Computed values

orthorhombic RuSb (No. 62), (010)-plane biaxial strain: +0.8% | CHGNet 0.3.0 (machine-learned potential) (remark: doubtful: it relaxed to a cell whose proportions differ from the given one's by over 8%) | average volume per atom: 18.8 Å^3/atom [experimental value: unstrained RuSb (Pnma): volume 18.15 Å³/atom (diffraction)]
trigonal Zr3Se2Te4 (No. 164), (0001)-plane biaxial strain: -1.5% | rVV10 | average volume per atom: 28.9 Å^3/atom
monoclinic PdPt3Fe4 (No. 12) | r²SCAN | average volume per atom: 13.9 Å^3/atom
tetragonal SnMg2SiN4 (No. 121), under 4.5 GPa | r²SCAN | average volume per atom: 11.7 Å^3/atom